{"compound": "Ga4AsP3", "space_group": "P-43m", "method": "revPBE+D3", "calculated minimum direct band gap [eV]": 1.371}
{"compound": "tetragonal PbZrS", "space_group": "P4/nmm", "system": "at 1 GPa", "method": "DFT-PBEsol", "cell parameter a [Å]": 3.956, "c lattice constant [Å]": 8.107, "ρ_calc [g cm⁻³]": 8.649, "mean NN distance [Å]": 2.658, "smallest first-neighbour distance of zirconium [Å]": 2.588, "distance from zirconium to the furthest atom in its first coordination sphere [Å]": 3.149}
{"compound": "rock salt stannous selenide", "method": "DFT-PBE", "atomic volume [Å³/atom]": 27.7, "measured": "volume 27.27 Å³/atom (diffraction)"}
{"compound": "trigonal MgB₂Br₈", "space_group": "P3̄m1", "system": "at 2 GPa", "method": "PBE+D3(BJ)", "atomic volume [Å³/atom]": 24.7}
{"compound": "austenitic GaMnNi₂", "method": "DFT-PBEsol", "net magnetization [μ_B/atom]": 0.99, "measured": "saturation moment per atom 1 μB (bulk samples)"}
{"compound": "MoSSe", "system": "sheet, +2% biaxial strain in its plane", "method": "DFT-PBEsol", "remark": "without LO-TO splitting", "highest optical phonon frequency at Γ [cm^-1]": 433}
{"compound": "monoclinic MnCdSe₂", "space_group": "C2/m", "system": "+0.5% biaxial strain in the (010) plane", "method": "DFT-PBE", "largest atomic spin magnetic moment [μ_B]": 4.581}
{"compound": "hexagonal Sn₂SrPbO₆", "space_group": "P6̄m2", "method": "LAK", "ΔEf [eV/atom]": -1.82}
{"compound": "cubic SnPb", "space_group": "Pm3̄m", "method": "DFT-PBEsol", "atomic volume [Å³/atom]": 28.2}
{"compound": "hexagonal ReMoS₄", "space_group": "P6̄m2", "system": "at 1 GPa", "method": "PBE+D3(BJ)", "cell parameter a [Å]": 3.125, "c lattice constant [Å]": 11.81, "ρ_calc [g cm⁻³]": 6.823, "mean NN distance [Å]": 2.395}
{"compound": "monoclinic RuMnP₂", "space_group": "P2₁/m", "method": "DFT (r2SCAN)", "density of states within about 0.2 eV of the Fermi energy [states/eV per atom]": 0.455}
{"compound": "NaCl-type lithium hydride", "system": "+1.5% uniaxial strain along [110]", "method": "MACE-MPA-0 (machine-learned potential)", "remark": "without LO-TO splitting", "highest optical phonon frequency at Γ [cm^-1]": 686, "measured": "unstrained LiH (Fm-3m): highest zone-centre phonon 592 cm⁻¹ (zone-centre TO phonon)"}